DFT results

When Al3NiPt2Hf3 in #189 is calculated with LDA (remark: doubtful: it includes the strain energy of another functional's geometry), the enthalpy of formation is -0.9 eV/atom.
When IrTi2WO8 in #35 is calculated with PET-OMat-S (machine-learned potential), the average volume per atom is 11 Å³/atom.
When AuCuIn2Bi4 in P3m1 (-1% biaxial strain in the (0001) plane) is calculated with GGA-PBEsol, the average volume per atom is 27 Å³/atom.
We ran PET-OMat-S (machine-learned potential) on W2TiZrC3 in #8 and found that its average volume per atom is 12 Å³/atom.
We ran r²SCAN on CdAuKTe2 in #13 and found that its directionally averaged hole effective mass (harmonic mean) is 0.605 m₀, its VRH shear modulus G is 5.26 GPa, its Hill-averaged Young's modulus is 14.29 GPa, its Hill-averaged Poisson ratio is 0.358 and its isotropic aggregate V_P is 2.035 km s⁻¹.
When GaAu2Mg2 in #71 (+2% biaxial strain in the (010) plane) is calculated with BLYP (remark: doubtful: it relaxed to a cell whose proportions differ from the given one's by over 8%), the density of states N(E) averaged over approximately E_F ± 0.2 eV is 0.302 states/eV per atom, the strain-induced change in total energy is 0.764 meV per atom and the mean in-plane stress (negative in compression) is 0.640 GPa.
When GaIn4P5 in #166 is calculated with BLYP (remark: doubtful), the density of states N(E) averaged over approximately E_F ± 0.2 eV is 0.504 states/eV per atom.
We ran HSE06 on ZnCuRuMg in #47 and found that its calculated energy band gap is 0.0 eV.
When Ga3NiCo2 in #123 (-1.5% biaxial strain in the (001) plane) is calculated with r²SCAN, the density of states N(E) averaged over approximately E_F ± 0.2 eV is 0.377 states/eV per atom, the strain-induced change in total energy is 1.187 meV per atom and the mean in-plane stress (negative in compression) is -1.569 GPa.
When C6H22Br4N2Sn in P-1 (at 2 GPa) is calculated with LDA, the CBM effective mass is 0.99 m₀.
When a sheet of MoReSe4 is calculated with r²SCAN, the E_vac − E_F is 4.4 eV.
When GaIn3Se4 in #160 (+2% biaxial strain in the (0001) plane, other dimensions held) is calculated with HSE06+D3, the average distance from each atom to its closest neighbor is 2.617 Å, the shortest In–neighbor distance in the first coordination shell is 2.633 Å and the largest In–ligand distance in the first coordination shell is 2.792 Å.
When SnGa6Pd8Ge in #146 is calculated with GGA-PBEsol, the density of states N(E) averaged over approximately E_F ± 0.4 eV is 0.215 states/eV per atom.
When SnHg5S3Te3 in Cm is calculated with GGA-PBEsol, the average volume per atom is 24 Å³/atom.
We ran r²SCAN on CZGS in #40 (-2% biaxial strain in the (001) plane) and found that its calculated energy band gap is 0.7 eV. When unstrained Cu2ZnGeS4 (phase not stated) is measured, the band gap is 2.28 eV.
When SnSrCu2Se4 in #121 is calculated with r²SCAN, the directionally averaged hole effective mass (harmonic mean) is 0.689 m₀.
We ran optB86b-vdW on Co5SnAs2 in Immm and found that its density of states N(E) averaged over approximately E_F ± 0.2 eV is 1.090 states/eV per atom, its spin polarization near E_F is -18.69 % and its maximum local spin moment is 0.480 μB.
When C10H8Br2F2Sb2Pt in #2 (+2% biaxial strain in the (100) plane) is calculated with HSE06+D3, the lattice parameter a is 3.978 Å, the cell length b is 9.021 Å, the unit-cell edge length c is 10.26 Å, the theoretical density is 3.516 g cm⁻³, the average distance from each atom to its closest neighbor is 1.355 Å and the shortest C–neighbor distance in the first coordination shell is 1.080 Å.
We ran r²SCAN on CdSr4S5 in #139 and found that its bulk elastic modulus is 55 GPa.
When NiRu2Nb in #123 (-2.4% biaxial strain in the (100) plane) is calculated with GGA-PBEsol, the calculated energy band gap is 0.0 eV.
We ran r2SCAN+D3(BJ) on alpha-arsenic tritelluride (+3% uniaxial strain along [001]) and found that its lattice parameter a is 14.51 Å, its cell length b is 3.991 Å, its unit-cell edge length c is 10.25 Å, its theoretical density is 5.982 g cm⁻³, its average distance from each atom to its closest neighbor is 2.699 Å and its shortest As–neighbor distance in the first coordination shell is 2.639 Å. When As2Te3 (C2/m) is measured, a = 14.342, b = 4.016, c = 9.89 Å (300 K, powder X-ray diffraction, on the paper's own axes). When unstrained As2Te3 (C2/m) is measured, the density is 6 g/cm³ (300 K).
We ran r²SCAN on AuNb6V in #38 and found that its calculated energy band gap is 0.0 eV.
When AlCo7 in #225 (+0.8% biaxial strain in the (001) plane) is calculated with PBEsol+DMFT, the long-time d-shell moment in the paramagnet (maximum over sites) is 0.751 μB, the largest instantaneous d-shell magnetic moment is 1.651 μB and the m*/m_band is 2.106.
We ran OFR2 on zinc-blende InSb in F-43m and found that its enthalpy of formation is -0.2 eV/atom. Measurements on it find a formation enthalpy of -7.44 kcal/mol (298 K).